Calculated properties

formula & space group & case & method & remark & calculated electronic band gap [eV] & observed \\
\hline
cubic Laves phase HfV$_2$ & - & - & GGA-PBEsol & - & 0.00 & band gap = 0 eV (C15 Laves (MgCu2 type), a metal, no gap) \\
LiCuPbN2 & P-4m2 & at 8 GPa & LDA & - & 0.00 & - \\
ordered Hf$_{0.5}$Ti$_{0.5}$O$_2$ & P$\bar{4}$2$_1$m & - & AM05 & - & 2.42 & Hf0.5Ti0.5O2 (orthorhombic, Pbcn): optical gap = 3.42 eV (film, annealed, indirect allowed transition, XPS Hf:Ti 0.38:0.62, optical absorption) \\
CN$_2$Ta$_6$ & P312 & +2.4% uniaxial strain along [0001] & GGA-PBE & - & 0.00 & - \\
C$_4$Ge$_2$Si$_3$Zr$_3$ & P3m1 & - & r²SCAN & - & 0.00 & - \\
Cu$_2$InO$_4$Sc & P2/m & - & PBE0 & - & 3.47 & - \\
ordered In$_{1.5}$Ga$_{0.5}$O$_3$ & R3 & -0.8% biaxial strain in the (0001) plane & GGA-PBE & - & 1.22 & - \\
cubic CaZrO3 & Pm-3m & at 3 GPa & GGA-PBEsol & - & 3.34 & - \\
ordered W$_{0.25}$Mo$_{0.75}$N & P$\bar{3}$m1 & +2% biaxial strain in the (0001) plane & TPSS & - & 0.00 & - \\
cubic Laves phase Ir$_2$Y & - & -0.5% biaxial strain in the (001) plane & PBE+rVV10L & - & 0.00 & unstrained Ir2Y (Fd-3m): band gap = 0 eV (a metal, no gap) \\
ordered W$_{0.5}$Mo$_{0.5}$S$_2$ & P$\bar{6}$m2 & - & rev-vdW-DF2 & - & 0.88 & W0.5Mo0.5S2 (alloy, P63/mmc): band gap = 1.4 eV (photoluminescence at ambient conditions) \\
ordered W$_{0.25}$Mo$_{0.75}$S$_{1.5}$Te$_{0.5}$ & Imm2 & -1.5% biaxial strain in the (010) plane & r2SCAN+rVV10 & - & 0.45 & - \\
MoO$_2$ & Fd$\bar{3}$m & on the lattice of MnO2 & GGA-PBEsol & doubtful: two programs disagree under PBEsol & 0.00 & - \\
ordered Sn$_{0.25}$Ge$_{0.75}$ & P6$_3$mc & +0.5% biaxial strain in the (0001) plane & GGA-PBEsol & - & 0.00 & - \\
ordered MoS$_{1.25}$Se$_{0.25}$Te$_{0.5}$ & Cm & +0.75% biaxial strain in the (100) plane & PBE0@PBE & - & 1.68 & - \\
AgCo$_2$Ir & P3m1 & - & LDA & - & 0.00 & - \\
Ga2AlPAs2 & Pm & - & r²SCAN & - & 1.67 & - \\
Al$_5$Cu$_3$Zn$_2$ & Cm & +1.2% uniaxial strain along [001] & GGA-PBEsol & - & 0.00 & - \\
rutile GeO2 & P42/mnm & - & HSE06 & - & 3.53 & band gap = 4.68 eV (rutile) \\
γ-CuI & - & -1.5% biaxial strain in the (111) plane & GGA-PBEsol & - & 1.22 & unstrained CuI (F-43m): band gap = 3.1 eV (approximate value) \\
ordered AlP$_{0.5}$As$_{0.5}$ & Cm & +0.8% biaxial strain in the (001) plane & GGA-PBE & - & 1.48 & - \\
infinite-layer CaCuO$_2$ & - & -4.5% biaxial strain in the (100) plane, other dimensions held & GGA-PBEsol & - & 0.00 & unstrained CaCuO2 (P4/mmm): band gap = 1.5 eV \\
PdRuSi$_2$ & P2$_1$/m & +2% biaxial strain in the (001) plane & GGA-PBEsol & - & 0.00 & - \\
CaMg2Sb2 & P-3m1 & - & GGA-PBEsol & - & 0.68 & - \\